Calculated properties

Zr2TiC3 in P-3m1 was studied in PBE, where its enthalpy of formation equals -0.86 eV atom⁻¹.
GaAl2SbAs2 in P3m1 was studied in TPSS, where its average volume per atom equals 25.4 Å³ per atom.
MgGeP2 in I-42d was studied in GLLB-SC, where its m_e* equals 0.46 m0.
CdHgBe2S4 in P3m1 was studied in r²SCAN, where its enthalpy of formation equals -0.73 eV atom⁻¹.
Within PBEsol, paraelectric CsH2PO4 (-4.5% [001] uniaxial strain) (remark: doubtful: two programs disagree under PBEsol; without LO-TO splitting) is found to have a highest Γ-point phonon frequency of 2498 cm⁻¹. In experiments on unstrained CsH2PO4 (P21), the highest zone-centre phonon is 2680 cm⁻¹ (80 K, Raman).
RhNiAl2 in P4/mmm was studied in WC (remark: doubtful: it includes the strain energy of another functional's geometry), where its enthalpy of formation equals -0.82 eV atom⁻¹.
Lu2O3 in R-3c was studied in r²SCAN, where its orientationally averaged effective hole mass (harmonic average) equals 1.425 m0.
MgZnW2O8 in P2 (+1.2% [001] uniaxial strain) was studied in PBEsol, where its average volume per atom equals 11.0 Å³ per atom.
RuNiAl2 in P4/mmm (+1.2% [001] uniaxial strain) was studied in PBEsol, where its average volume per atom equals 12.6 Å³ per atom.
SnSi3Ge4 in Cm (Cm configuration, 33% heteroatomic pairs) was studied in GFN1-xTB (tight binding), where its average volume per atom equals 24.2 Å³ per atom.
Within PET-MAD-S 1.6 (machine-learned potential), LiCdPtSn in F-43m is found to have a softest optical mode frequency at q = 0 (negative if unstable) of 112.6 cm⁻¹.
Within PET-MAD-S 1.6 (machine-learned potential), MgSiN2 in R3m is found to have an average volume per atom of 10.8 Å³ per atom.